Computed values

When HfGeSi2O8 (P3m1) (at 3 GPa) is calculated with DFT-PBE, the theoretical smallest direct gap is 3.959 eV.
When tantalum phosphide (P-6m2) is calculated with DFT-r2SCAN, the density is 11.13 g/cm³, the mean distance to the nearest neighbour is 2.533 Å, the lattice constant a is 3.318 Å, the lattice constant c is 3.315 Å and the mean distance from the Ta site to its 6 nearest neighbours is 2.533 Å. Experiment gives TaP (tetragonal, I41md) a density of 11.15 g/cm³ (theoretical density).
When europium telluride (Fm-3m) is calculated with MACE-MPA-0 (machine-learned potential) (remark: without LO-TO splitting), the highest zone-center phonon frequency is 108 cm⁻¹. Experiment gives EuTe (Fm-3m) a highest zone-centre phonon of 110 cm⁻¹ (at 5 K, by far-infrared transmission, on a film).
We ran DFT-PBE on CrMnB4 (Pmmm) (remark: not the ground state; doubtful) and found that its volume is 8 Å³ per atom.
When nickel stannate (R3c) is calculated with rigid-ion Morse (force field), the elastic constant C44 is 105.3 GPa, the Poisson's ratio (Hill average) is 0.273, the longitudinal speed of sound in a polycrystal is 6.889 km/s, the transverse speed of sound in a polycrystal is 3.853 km/s and the elastic Debye temperature is 572.9 K.
When simple cubic antimony (started as Pm-3m) is calculated with r²SCAN+D3(BJ) (remark: doubtful), the density of states within about 0.4 eV of the Fermi level is 0.461 states/eV per atom.
When CdZnSe2 (P3m1) is calculated with PET-OMAD-S+D3(BJ) (machine-learned potential), the lowest optical phonon at the zone centre (negative if imaginary) is 37.16 cm⁻¹.
We ran DFT-PBE on ordered Zr0.5Ti0.5N (P4/mmm) (+1.5% uniaxial strain along [001]) and found that its lowest optical phonon at the zone centre (negative if imaginary) is 214.3 cm⁻¹.